At the r²SCAN level, Cu2MgSiO4 [Pmn2_1, orthorhombic] shows an average volume per atom of 11 Å³ per atom. At the HSE06 level, TlAgV2O4(PO4)2 [P-1] shows an average volume per atom of 15 Å³ per atom. According to r²SCAN, Cs2Ba5Nb6O21 [R-3m] has an average volume per atom of 16 Å³ per atom. According to r²SCAN, Pd3Pt3Sn2 [P6_3/mmc, hexagonal] has an average volume per atom of 16 Å³ per atom. According to r2SCAN+rVV10, Na2BiS2 [P-1, triclinic] has an average volume per atom of 25 Å³ per atom. According to r²SCAN, PbZr2O6 [Pc] has an average volume per atom of 12 Å³ per atom. At the r²SCAN level, NaCa3Si8 [R-3m] shows an average volume per atom of 22 Å³ per atom. According to r²SCAN, K2Pt4H [R3m, rhombohedral] has an average volume per atom of 17 Å³ per atom. According to r²SCAN, spinel MgGa2O4 [Fd-3m] has an average volume per atom of 10 Å³ per atom. At the r²SCAN level, Sr8Ca8Y7Ru8O45(BO3) [P1, triclinic] shows an average volume per atom of 13 Å³ per atom. At the r2SCAN+rVV10 level, NaSbN2 [Pna2_1, orthorhombic] shows an average volume per atom of 15 Å³ per atom. At the r2SCAN+rVV10 level, LiBaMgGaSiN4 [P42] shows an average volume per atom of 12 Å³ per atom. At the r2SCAN+rVV10 level, HgGaS2Cl [I-42d, tetragonal] shows an average volume per atom of 24 Å³ per atom. According to r2SCAN+rVV10, clinopyroxene ZnSiO3 has an average volume per atom of 11 Å³ per atom. As measured, it has a volume of 11.05 Å³/atom (diffraction). At the r²SCAN level, LaBiW2O9 [P2_1/c, monoclinic] (treated as non-magnetic) shows an average volume per atom of 14 Å³ per atom. At the r²SCAN level, Sc2ZrGe5Se [Pmmn] shows an average volume per atom of 19 Å³ per atom. At the r²SCAN level, HfTa2Ir2CuInSn2 [Imm2, orthorhombic] shows an average volume per atom of 20 Å³ per atom. At the HSE06 level, Li6TeS2 [P3_112, trigonal] shows an average volume per atom of 18 Å³ per atom. At the r2SCAN+rVV10 level, Cu2CdGeTeSe3 [Cm, monoclinic] shows an average volume per atom of 24 Å³ per atom. At the r²SCAN level, Fe4GaAl6 [I4mm, tetragonal] (treated as non-magnetic) shows an average volume per atom of 13 Å³ per atom. According to r²SCAN, Th2MoO4(AsO4)2 [C2/c] has an average volume per atom of 17 Å³ per atom. According to r²SCAN, TiB [Cmmm, orthorhombic] has an average volume per atom of 11 Å³ per atom. In the lab, TiB (Pnma) shows a volume of 10.67 Å³/atom (diffraction). According to r2SCAN+rVV10, NiMnF8 [C2/m, monoclinic] has an average volume per atom of 11 Å³ per atom. At the r²SCAN level, Rb3W2O8 [C2/c, monoclinic] shows an average volume per atom of 20 Å³ per atom. At the r2SCAN+rVV10 level, Mg2SeS3 [P2_1, monoclinic] shows an average volume per atom of 20 Å³ per atom. According to r²SCAN, NaLiRh5Au5In20 [Cm] has an average volume per atom of 21 Å³ per atom. At the r2SCAN+rVV10 level, KPb4Sn10MoTe16 [P4/mmm, tetragonal] shows an average volume per atom of 32 Å³ per atom. At the r2SCAN+D4 level, Bi2O3 [P-4] shows an average volume per atom of 17 Å³ per atom. Experimentally, Bi2O3 (P-421c) has a volume of 16.88 Å³/atom (diffraction). At the HSE06 level, CuAlI4 [P-42c, tetragonal] shows an average volume per atom of 39 Å³ per atom. According to r2SCAN+rVV10, Ba4PtSe3 [I4/mmm, tetragonal] has an average volume per atom of 35 Å³ per atom. At the r²SCAN level, Ni3In2Sb [P-3m1] shows an average volume per atom of 17 Å³ per atom. According to r²SCAN, Tm2Ru2Sn [C2/c, monoclinic] has an average volume per atom of 21 Å³ per atom.